First-principles data

Calculations on As incorporated on the S sublattice in a sheet of GaS (site fraction 1/18) with DFT (PBE) yield an E_vac − E_CBM of 5.45 eV.
With DFT (PBE), we obtain for the (1 1 0) surface plane of MgO (space group Fm-3m) (slab thickness = 6.0 Å) an E_vac − E_CBM of 2.80 eV. When MgO (Fm-3m) is measured, the electron affinity is 1 eV.
With PBE+D3(BJ), we obtain for a 2D slab of Bi3SbTe6 (space group Cm) (1 layer thick) an E_vac − E_CBM of 4.26 eV.
Calculations on the (1 0 0) surface plane of ordered HgS0.8Se0.2 (space group I-4m2) (slab thickness = 6.3 Å) with DFT (PBEsol) yield an E_vac − E_CBM of 4.70 eV.
With DFT (PBE), we obtain for the (11-20) surface plane of CuInSe2 (space group P3m1) (slab thickness = 6.1 Å) an E_vac − E_CBM of 4.37 eV. In experiments on CuInSe2 (I-42d), the electron affinity is 4.58 eV.
Calculations on a 2D slab of ordered AlTe0.25Se0.25S0.5 with r2SCAN meta-GGA (remark: doubtful) yield an E_vac − E_CBM of 3.78 eV.
With rVV10, we obtain for a sheet of ThTe2I2 (space group C2/m) (3 layers) an E_vac − E_CBM of 4.74 eV.
Calculations on a 2D slab of OSb2Te2 (space group C2/m) (2-layer slab) with PBE+D3(BJ) yield an E_vac − E_CBM of 4.11 eV.
With vdW-DF2, we obtain for a sheet of 3R-MoS2 (space group R3m) (2 layers) an E_vac − E_CBM of 4.96 eV. Experimentally, MoS2 (P63/mmc) has an electron affinity of 4 eV.
Calculations on the (1 1 0) surface plane of Cs2F6Ni (space group Fm-3m) (slab thickness = 9.4 Å) with DFT (PBE) yield an E_vac − E_CBM of 5.84 eV.
With PBE+D3(BJ), we obtain for a 2D slab of 1T-HfSe2 (space group P-3m1) (4-layer slab) an E_vac − E_CBM of 5.09 eV.
Calculations on a 2D slab of Sb2Se3 (space group Pnma) (3-layer slab) with HSE06@PBE yield an E_vac − E_CBM of 4.04 eV. In experiments on Sb2Se3 (Pnma), the electron affinity is 4.15 eV.
With PBE0@PBE, we obtain for the (1 0 0) surface plane of monoclinic Ga2O3 (slab thickness = 6.0 Å) an E_vac − E_CBM of 4.07 eV. Experimentally, it has an electron affinity of 4 eV (single crystal, (100) face, photoemission spectroscopy).
With HSE06@PBE, we obtain for the (1 1 0) surface plane of ordered Ge0.5Si0.5C (space group I-42d) (film thickness: 7.9 Å, termination: H) an E_vac − E_CBM of 2.23 eV.
With DFT (PBEsol), we obtain for the (0 0 1) surface plane of B1 ClNa (slab thickness = 11.2 Å) an E_vac − E_CBM of 1.68 eV. As measured, ClNa (Fm-3m) has an electron affinity of 0.5 eV (single crystal, from Ag vacuum threshold minus Ag contact barrier, internal photoemission threshold).
Calculations on the (1 0 0) surface plane of Hf2KLaO6 (space group I-42m) (slab thickness = 11.4 Å) with DFT (PBEsol) yield an E_vac − E_CBM of 2.17 eV.